Compound & Symmetry & System & Theory & Remark & Result & measured \\
\hline
tantalum niobium carbide Ta₂NbC₃ & P-3m1 & - & PET-OMat-S (machine-learned potential) & - & volume 11 Å³/atom & - \\
strontium nickel carbide SrNi₂C₂ & Fddd & - & DFT-PBE & - & unit-cell edge length a 5.890 Å; unit-cell parameter b 9.165 Å; cell parameter along the c axis 9.195 Å & - \\
W₂Mo₂S₃Se₅ & Cm & - & PET-OMat-S+D3(BJ) (machine-learned potential) & - & volume 19 Å³/atom & - \\
Cu₂In₂SeS₃ & C2 & - & DFT-r2SCAN & doubtful: the gap is so narrow that the bands may be inverted & hole effective mass (harmonic mean over directions) 0.250 mₑ & - \\
MnAsTe3 & C2/m & on the lattice of MnPTe3 & rev-vdW-DF2 & - & average nearest-neighbour interatomic distance 2.603 Å; average distance from the As site to the atoms in its nearest-neighbour shell 2.507 Å & - \\
scandium indium gallium oxide Sc₂InGaO₆ & Cm & uniaxial strain ε = +1.5% along [010] & MACE-MPA-0 (machine-learned potential) & - & volume 13 Å³/atom & - \\
zinc sulfide & P6₃mc & ε_biax = +3% in the (0001) plane & DFT-PBEsol & - & CBM effective mass 0.16 mₑ & unstrained ZnS (F-43m): electron mass 0.2 m_e (infrared cyclotron resonance in pulsed fields) \\
ruthenium iridium germanide RuIrGe & P6₃/mmc & - & DFT-PBE & - & electronic DOS in a window of about ±0.2 eV centered on the Fermi energy 0.661 states/eV per atom & - \\
indium scandium nitride InScN₂ & R3m & - & MS2 & - & volume 15 Å³/atom & - \\
ruthenium aluminide & P-6m2 & - & DFT-PBE & - & volume 14 Å³/atom & RuAl (Pm-3m): volume 13.39 Å³/atom (diffraction) \\
silver copper chloride AgCuCl₂ & P3m1 & ε_biax = +3.6% in the (0001) plane & AM05 & - & calculated minimum vertical band gap 0.785 eV & - \\
barium strontium ruthenium oxide BaSrRu₂O₆ & Imm2 & ε_biax = +2.4% in the (001) plane & DFT-PBE & - & unit-cell edge length a 5.799 Å; unit-cell parameter b 8.189 Å; cell parameter along the c axis 5.593 Å; crystallographic density Dx 6.541 g cm⁻³; average nearest-neighbour interatomic distance 2.145 Å; minimum first-shell distance around Ru 2.021 Å & - \\
Li₂AlPTe & P4/mmm & lattice fixed to that of Li₂GaPTe & PW91 & - & electronic DOS in a window of about ±0.2 eV centered on the Fermi energy 0.193 states/eV per atom & - \\
sodium tin tungsten oxide Na₂SnWO₆ & R-3 & ε_biax = -1.5% in the (0001) plane & DFT-PBEsol & - & unit-cell edge length a 5.407 Å; cell parameter along the c axis 13.71 Å; crystallographic density Dx 6.380 g cm⁻³; average nearest-neighbour interatomic distance 2.002 Å; minimum first-shell distance around Na 2.297 Å; distance from Na to its farthest first-shell neighbor 2.297 Å & - \\
InAlPAs & Pm & -1.5% uniaxial strain along [010] & DFT-r2SCAN & - & unit-cell edge length a 7.121 Å; unit-cell parameter b 4.024 Å; cell parameter along the c axis 10.05 Å; crystallographic density Dx 4.285 g cm⁻³; average nearest-neighbour interatomic distance 2.456 Å; minimum first-shell distance around P 2.375 Å & - \\
Cu3TeS3Cl & R3m & +1% biaxial strain in the (11-20) plane & SevenNet-0 (machine-learned potential) & - & volume 21 Å³/atom & unstrained Cu3TeS3Cl (R3m): volume 20.34 Å³/atom (293 K, diffraction) \\
cadmium zinc telluride CdZnTe₂ & P3m1 & - & Stillinger-Weber (force field) & - & volume 31 Å³/atom & - \\
AgMnGe₂O₆ & P2 & - & PBE+U & - & largest local magnetic moment (spin contribution) 3.980 μB & - \\
InCu7O4 & C2/m & - & DFT-PBEsol & - & G_VRH 7.10 GPa; VRH Young's modulus 20.76 GPa; Hill-averaged Poisson ratio 0.462; longitudinal wave speed cL in a polycrystal 4.001 km/s; polycrystalline transverse sound velocity 1.069 km/s & - \\
zirconium platinum sulfide ZrPtS₄ & P2/m & - & rev-vdW-DF2 & doubtful: it includes the strain energy of another functional's geometry & ΔEf -1.1 eV atom⁻¹ & - \\
rutile (titanium dioxide) & - & under +4.5% shear between [100] and [001] & DFT-HSE06 & - & calculated bandgap energy 3.4 eV & unstrained TiO2 (rutile, P42/mnm): band gap 3.0 eV (bulk) \\
strontium iron copper oxide Sr₂FeCuO₆ & Fm-3m & uniaxial strain ε = +1.2% along [111] & DFT-PBEsol & - & electronic DOS in a window of about ±0.2 eV centered on the Fermi energy 0.435 states/eV per atom; DOS spin polarization near EF -37.11 %; largest local magnetic moment (spin contribution) 2.311 μB; energy difference ΔE with respect to the unstrained lattice 0.970 meV per atom & - \\
CsLiS & P63/mmc & - & DFT-PBE & - & hole effective mass (harmonic mean over directions) 0.943 mₑ; G_VRH 15.96 GPa; VRH Young's modulus 39.07 GPa; single-crystal elastic constant C11 47.13 GPa; single-crystal elastic constant C12 13.29 GPa & - \\
HfW2MoN4 & P-6m2 & +0.5% uniaxial strain along [0001] & DFT-PBEsol & - & volume 10 Å³/atom & - \\